Compound  Symmetry  System  Functional  Result  observed
Cu2Li  #164  -  DFT (PBE)  formation energy -0.02 eV atom⁻¹  -
AlAsMn2  #4  -  DFT (PBE)  a-axis length 4.712 Å; b-axis lattice constant 4.729 Å; lattice parameter c 4.811 Å; ρ_calc 6.571 g/cm³; average distance from each atom to its closest neighbor 2.398 Å; β angle of the conventional unit cell 93.13 degrees  -
AgORb  #139  -  SevenNet-0+D3(BJ) (machine-learned potential)  average volume per atom 24.5 A^3/atom  volume = 23.74 Å³/atom (diffraction)
ordered Mg0.5Cd0.25Zn0.25Se  #99  -  MACE-MPA-0 (machine-learned potential)  formation energy -0.83 eV atom⁻¹  -
α-O4Sr2V  -  (110) plane strained biaxially by -1.5%  SCAN  theoretical bandgap energy 0.00 eV  O4Sr2V (I4/mmm): band gap = 0.2 eV (film, optical conductivity)
ordered Ge1.5Si1.5N4  #6  (100) plane strained biaxially by -1.2%  PBE+D3(BJ)  directionally averaged hole effective mass (harmonic mean) 1.300 m0  -
S2Se2TaW  -  freestanding sheet, both in-plane lattice constants changed by +1%  DFT (PBE)  DOS near EF (about ±0.2 eV) 0.461 states/eV per atom  -
CN4Zr5  #166  -  PET-OMat-S (machine-learned potential)  polycrystalline shear modulus in the Voigt-Reuss-Hill approximation 136.6 GPa; E_VRH 342.4 GPa; elastic stiffness constant C11 408.6 GPa; elastic stiffness constant C12 135.1 GPa; elastic stiffness constant C13 153.8 GPa; elastic stiffness constant C33 382.4 GPa  -
C2SiTi  #156  -  hybrid DFT (HSE06)  theoretical minimum vertical band gap 1.732 eV  -
IrAuGe2  Pmn21  -  DFT (PBEsol)  formation energy -0.14 eV atom⁻¹  -
ordered MgS0.625Se0.375  #156  -  DFT (PBEsol)  ρ_calc 2.575 g/cm³; average distance from each atom to its closest neighbor 2.472 Å; a-axis length 4.073 Å; lattice parameter c 26.56 Å; average of the 4 shortest interatomic distances from the Mg site 2.494 Å  -
AlIn2Sb3  #119  -  DFT (PBEsol)  elastic stiffness constant C33 66.01 GPa; elastic stiffness constant C44 29.96 GPa; ν (Hill average) 0.285; empirically estimated Vickers hardness 3.509 GPa; longitudinal wave speed cL in a polycrystal 3.833 km/s; transverse wave speed cT in a polycrystalline solid 2.103 km/s  -